Calculated properties

| compound | space group | case | lab value | method | result |
|---|---|---|---|---|---|
| AcN | Fm-3m | - | - | HSE06 with spin-orbit coupling | SOC-included electronic gap at the HSE06 level 0.25 eV; signed inversion gap at the HSE06 level (positive if normal, negative if inverted) 0.25 eV; HSE06 topologically non-trivial gap 0.00 eV |
| BiNbO4 (bismuth orthoniobate) | #141 | - | BiNbO4 (Pnna): highest zone-centre phonon = 894 cm⁻¹ (powder, Raman scattering at room temperature) | DFT (r2SCAN) | maximum phonon frequency ω_max at the Gamma point (no NAC) 876 1/cm; frequency of the most intense Raman mode in the 700–1400 cm⁻¹ range 876 1/cm; Raman efficiency of the most intense line between 700 and 1400 cm⁻¹ 339.0 10⁻⁹ per cm and steradian; total Raman efficiency S_tot in the 700–1400 cm⁻¹ window without LO lines 525.2 10⁻⁹ per cm and steradian; fraction of the full spectrum's integrated Raman intensity due to the strongest line from 700 to 1400 cm⁻¹ 22 % |
| RhSrN | #131 | - | - | linear response in PBEsol | electron-phonon coupling constant λ 0.26 |
| CrB-type ZrAl | Cmcm | - | - | DFT (r2SCAN) | net transport spin polarization along the majority-spin direction 0.0 %; smallest principal value of the plasma frequency tensor 3.34 eV; largest principal plasma frequency 6.06 eV; ρ_0λ 13.1 10⁻¹⁶ Ω m²; resistivity × electron MFP, best axis 7.3 10⁻¹⁶ Ω m²; ρλ figure of merit along the least favorable axis 22.2 10⁻¹⁶ Ω m² |
| Ir4Rh4Mg | #139 | - | - | DFT (r2SCAN) | min ω_opt(Γ) 104 1/cm; maximum phonon frequency ω_max at the Gamma point (no NAC) 318 1/cm |
| Mo3SiP2 | #187 | wavelength: 633, thickness: 10 | - | r2SCAN, from the optical spectrum | ω_p,intra 4.91 eV |
| AlNiY | #189 | - | - | r2SCAN, from the optical spectrum | ω_p,intra 4.04 eV |
| InHgNb3Ti3 | #99 | - | - | DFT (PBEsol) | ξ_0 (clean limit) 739 nm; electron–phonon coupling constant times mean square phonon energy 167 meV²; clean-limit London penetration depth 65 nm; logarithmic average phonon frequency ω_log 16.4 meV |